DFT results

| Crystal | Space group | System | Functional | Compression modulus [GPa] | experimental value |
|---|---|---|---|---|---|
| matlockite-type PbBrF | - | - | r2SCANh, Reuss's bound, as under hydrostatic pressure | 33 | - |
| K2Mg(CO3)2 | R-3m | - | optB86b-vdW, Reuss's bound, as under hydrostatic pressure | 54 | bulk modulus 57 GPa (single crystal, synchrotron single-crystal XRD in a diamond-anvil cell) |
| Fe2P | P-62m | - | DFT-r2SCAN | 227 | bulk modulus 165 GPa (powder) |
| zircon-type ErVO4 | - | geometry optimized with r2SCAN | RPA | 146 | bulk modulus 134 GPa (single crystal, single-crystal XRD in helium) |